Computed values

PdGe$_{2}$ (#58) | DFT-LDA | volume 17.0 A^3/atom
In2Al2SbAs3 (P-4m2), -0.75% uniaxial strain along [001] | MACE-MPA-0 (machine-learned potential) | volume 27.6 A^3/atom
CaOF (#12) | optB88-vdW | volume 13.3 A^3/atom
LuInGa2N4 (P3m1) | DFT-LDA | volume 13.3 A^3/atom
silver(I) hexafluoroantimonate (AgSbF$_{6}$) (#148), at 6 GPa | PET-MAD-S 1.6 (machine-learned potential) | volume 13.0 A^3/atom [expt.: AgSbF6 (Ia-3) at ambient pressure: volume = 14.93 Å³/atom (diffraction)]
AuCu$_{4}$In (#216) | HSEsol | volume 13.9 A^3/atom
ZrS3 (P21/m) | r²SCAN+D3(BJ) | volume 20.8 A^3/atom
CaC2-type barium dioxide | r²SCAN+D4 | volume 16.4 A^3/atom [expt.: volume = 16.52 Å³/atom (diffraction)]